Calculated properties

| Formula | Symmetry | experiment | Functional | Mean atomic volume [Å³/atom] |
|---|---|---|---|---|
| YTi2Ga4 | I4/mmm | volume = 17.65 Å³/atom (diffraction) | r²SCAN | 17.7 |